According to AM05, C15 Laves phase TaV2 has a V/N of 15 Å³/atom. Measurements on TaV2 (Fd-3m) find a volume of 15.29 Å³/atom (diffraction).
At the GGA-PBEsol level, eta′-Cu6Sn5 (under biaxial strain of +2% in the (001) plane) shows a largest Sn–ligand distance in the first coordination shell of 2.858 angstrom and a (001) out-of-plane strain of -1.792 %.
According to GW (G₀W₀@PBE), KO8Rb2Ta in No. 121 has a calculated E_gap of 6.2 eV.
According to r²SCAN, PtSi in No. 221 has an electronic DOS in a window of about ±0.2 eV centered on the Fermi energy of 0.295 states/eV per atom and a mean magnitude of the group velocity on the Fermi surface of 10.70 10⁵ m/s.
At the r²SCAN level, O8SnTi3 in No. 12 (under biaxial strain of +2.4% in the (001) plane) shows a calculated E_gap of 2.1 eV.
According to LDA, Al3C4Ti3 in No. 156 (keeping the Hf3Ti3C4 lattice) has an electronic DOS in a window of about ±0.2 eV centered on the Fermi energy of 0.597 states/eV per atom.
At the TPSS level, MoN2Ti in No. 187 (under biaxial strain of -1% in the (0001) plane) shows an electronic DOS in a window of about ±0.2 eV centered on the Fermi energy of 0.518 states/eV per atom.
At the MACE-MPA-0 (machine-learned potential) level, C4NbTa2Ti in No. 65 (under biaxial strain of -0.8% in the (001) plane) shows a V/N of 11 Å³/atom.
According to GGA-PBEsol, Fe5Co4Ni in P4/mmm has a cell parameter a of 2.796 angstrom, a unit-cell edge length c of 14.05 angstrom, a mass density of 8.676 g/cm3 and an average nearest-neighbour interatomic distance of 2.422 angstrom.
According to rev-vdW-DF2, orthorhombic GeS has a K0 of 32 GPa. In experiments on it, the bulk modulus is 40.7 GPa (alpha-SnS type).
At the GGA-PBE level, Cu2Pt in No. 164 shows a lowest ω_opt(Γ) (< 0 if imaginary) of 77.04 cm-1.
At the GGA-PBE level, EuRu2GaAs in I4mm (-0.75% biaxial strain in the (001) plane) shows a cell parameter a of 4.270 angstrom, a unit-cell edge length c of 10.25 angstrom, a mass density of 8.864 g/cm3, an average nearest-neighbour interatomic distance of 2.607 angstrom, a distance from ruthenium to the closest atom in its first coordination shell of 2.419 angstrom and a largest Ru–ligand distance in the first coordination shell of 2.481 angstrom.
At the r²SCAN level, Pd3AgCu2Sn2 in Pm shows a V/N of 16 Å³/atom.
At the LDA level, AlCo3 in No. 164 (remark: doubtful: it includes the strain energy of another functional's geometry) shows an enthalpy of formation of 0.0 eV/atom.
At the GGA-PBE level, rock-salt LuTe in Fm-3m shows a V/N of 28 Å³/atom. Experimentally, it has a volume of 26.48 Å³/atom (diffraction).
According to PBEsol+D3(BJ), gamma-N5P3 in No. 44 has a conduction-band effective mass of 0.86 m₀.
According to GGA-PBEsol, CsI4Sb in No. 65 has a conduction-band effective mass of 0.56 m₀.
According to PBE+D3(BJ), I2Mg in No. 166 (under biaxial strain of -0.8% in the (0001) plane) (remark: without LO-TO splitting) has a highest phonon wavenumber at q = 0 (without LO–TO splitting) of 272 cm-1.
At the SevenNet-l3i5 (machine-learned potential) level, Al3Co in No. 221 (+2.4% [111] uniaxial strain, lateral dimensions fixed) (remark: without LO-TO splitting) shows a highest phonon wavenumber at q = 0 (without LO–TO splitting) of 416 cm-1.
At the r²SCAN level, TaNbV2O10 in Pm (-2.4% biaxial strain in the (100) plane) shows a largest V–ligand distance in the first coordination shell of 2.018 angstrom and a (100) out-of-plane strain of 2.884 %.
According to GGA-PBEsol, Cu2MnSn in No. 40 (+0.5% [100] uniaxial strain) (remark: not the ground state) has a cell parameter a of 4.284 angstrom, a b-axis lattice constant of 9.441 angstrom, a unit-cell edge length c of 5.534 angstrom, a mass density of 8.925 g/cm3, an average nearest-neighbour interatomic distance of 2.597 angstrom and a distance from copper to the closest atom in its first coordination shell of 2.547 angstrom.
According to PET-OMAD-S (machine-learned potential), HgPbS2 in No. 166 (pressure: 6 GPa) (remark: without LO-TO splitting) has a highest phonon wavenumber at q = 0 (without LO–TO splitting) of 250 cm-1.
At the r²SCAN level, a sheet of BiScSTe2 (+2% biaxial strain in its plane) shows an elastic strain energy of 6.061 meV atom⁻¹ and a mean in-plane 2D stress (positive = tensile) of 1.655 N/m.
At the GGA-PBE level, N3Nb2Ti in No. 71 (-2% [001] uniaxial strain) shows a largest Nb–ligand distance in the first coordination shell of 2.208 angstrom and an average transverse strain of 0.662 %.